Calculations on Cu1 In1 Se3 Zr1 (#11) with r²SCAN yield a computed band gap of 0.35 eV.
With HSE, we obtain for Ag1 Fe1 Sb1 (#129) a computed band gap of 0.00 eV.
Calculations on ordered BaGa₀.₅Al₀.₅ (#160) (ε_biax = +1.5% in the (0001) plane) with PET-OMat-S (machine-learned potential) yield an E_strained − E_unstrained of 2.802 meV/atom and a half-trace of the in-plane stress tensor (compression negative) of 0.751 GPa.
Calculations on S2 Se4 Sn3 (#156) with rVV10 yield a computed band gap of 0.39 eV.
Calculations on Bi2 O6 W1 (#41) with HSE yield a computed lowest direct band-gap energy E_dir of 3.306 eV.
With r²SCAN, we obtain for Fe2CoGe (P4/mmm) a density of electronic states g(E) within roughly 0.2 eV on either side of the Fermi level of 0.633 states/eV per atom, a mean Fermi velocity ⟨v_F⟩ of 4.284 10⁵ m/s, a spin polarization ratio near the Fermi energy of -45.94 % and a maximum local spin moment of 2.899 μB.
Calculations on K2 S2 Te1 (#36) with GGA-PBEsol yield a compression modulus of 22 GPa.
Calculations on Al1 In2 N7 Sc4 (#160) with GGA-PBEsol yield a formation energy per atom of -1.26 eV per atom.
With GGA-PBEsol, we obtain for Ag1 As1 Sr2 (#166) a V/N of 32.6 Å^3/atom.
With GGA-PBEsol, we obtain for Cs1 S2 V1 (#15) (-3% [010] uniaxial strain) (remark: without LO-TO splitting) an ω_max(Γ) of 471 cm^-1.
With MS-PBEl, we obtain for Ag1 Co1 Ir1 Ni1 (#25) a density of electronic states g(E) within roughly 0.2 eV on either side of the Fermi level of 0.885 states/eV per atom, a mean Fermi velocity ⟨v_F⟩ of 3.139 10⁵ m/s, a spin polarization ratio near the Fermi energy of -38.17 % and a maximum local spin moment of 2.064 μB.
With GGA-PBEsol, we obtain for C2 P1 Sn1 Ti4 (#187) a formation energy per atom of -0.98 eV per atom.
Calculations on Mg2BeHg3Te6 (P3m1) with TASK yield a hole conductivity effective mass (directional harmonic mean) of 0.184 m0.
Calculations on Al3 As5 B1 Ga1 (#160) (ε_biax = -2.25% in the (0001) plane) with r²SCAN+D3(BJ)-ATM yield an E_strained − E_unstrained of 12.41 meV/atom and a half-trace of the in-plane stress tensor (compression negative) of -4.384 GPa.
Calculations on Mo2 Ni1 Pt1 (#47) with BEEF-vdW yield a lowest q = 0 optical phonon frequency ν_opt (minus sign if imaginary) of 116.2 cm^-1.
Calculations on zincblende GaP with GGA-PBEsol yield a V/N of 20.1 Å^3/atom. Experiment gives GaP (F-43m) a volume of 20.24 Å³/atom (diffraction).
With rVV10, we obtain for Bi1 Br1 S1 (#11) ((100) plane strained biaxially by +1.6%, remaining dimensions unchanged) a lowest q = 0 optical phonon frequency ν_opt (minus sign if imaginary) of 36.62 cm^-1.
Calculations on Nd1 Ni1 Si3 (#107) with SevenNet-0 (machine-learned potential) yield a lowest q = 0 optical phonon frequency ν_opt (minus sign if imaginary) of 74.19 cm^-1.
Calculations on Si1 Ta1 Ti1 (#139) with MS0 yield a formation energy per atom of -0.44 eV per atom.
With r²SCAN+SOC, we obtain for C1 O1 Ta2 (#123) a density of electronic states g(E) within roughly 0.2 eV on either side of the Fermi level of 0.451 states/eV per atom.
Calculations on Cu1 Si1 Sr1 (#129) with MS-B86bl yield a V/N of 22.0 Å^3/atom.
Calculations on Cu1 Ru1 Y1 (#74) (ε_biax = -1% in the (001) plane) with HSE yield a computed band gap of 0.00 eV.
With GGA-PBEsol, we obtain for ordered Hf₀.₅Ti₀.₅Sn (#123) a lowest q = 0 optical phonon frequency ν_opt (minus sign if imaginary) of 98.12 cm^-1.
With HSE, we obtain for ordered Cd₀.₂₅Zn₀.₇₅Se (#160) (ε_biax = +2.4% in the (11-20) plane) (remark: without LO-TO splitting) an ω_max(Γ) of 225 cm^-1.
Calculations on antiperovskite La₃InC with r²SCAN yield a density of electronic states g(E) within roughly 0.4 eV on either side of the Fermi level of 0.634 states/eV per atom and an ω_max(Γ) of the simulation cell of 386.1 cm^-1.
With PET-MAD-S 1.6 (machine-learned potential), we obtain for Al4 Cu1 Pt1 Sc2 (#38) an arithmetic mean of the Voigt and Reuss shear moduli of 62.29 GPa, a Hill Young's modulus E_H of 154.9 GPa, a Poisson's ratio (Hill) of 0.244, a polycrystalline longitudinal sound velocity of 5.708 km/s, an aggregate shear-wave velocity V_S of 3.323 km/s and a Debye temperature from elastic wave velocities of 428.6 K.
With GGA-PBEsol, we obtain for Mn5Pt (Cmmm) (remark: doubtful) a V/N of 11.8 Å^3/atom.
Calculations on In1 O4 W1 (#65) (ε_biax = +3% in the (001) plane) with TPSS yield a density of electronic states g(E) within roughly 0.2 eV on either side of the Fermi level of 0.199 states/eV per atom, an E_strained − E_unstrained of 18.63 meV/atom and a half-trace of the in-plane stress tensor (compression negative) of 8.264 GPa.
Calculations on hcp Au (#194) (-1% [11-20] uniaxial strain) with r²SCAN yield a lowest q = 0 optical phonon frequency ν_opt (minus sign if imaginary) of 32.07 cm^-1.
With r²SCAN, we obtain for Ni1 Sn1 (#194) (ε = +1.5% along [0001], all other strain components zero) an average nearest-neighbor distance of 2.586 Å, a shortest Sn–neighbor distance in the first coordination shell of 2.613 Å and a maximum distance from Sn to its first-shell neighbors of 2.613 Å.
Calculations on Ba1 Mg2 S2 Se1 (#71) (+1.5% [001] uniaxial strain) with GGA-PBEsol yield a V/N of 23.7 Å^3/atom.
Calculations on SiTe2 (Ibam) with HSE06+D3 yield a computed band gap of 1.14 eV.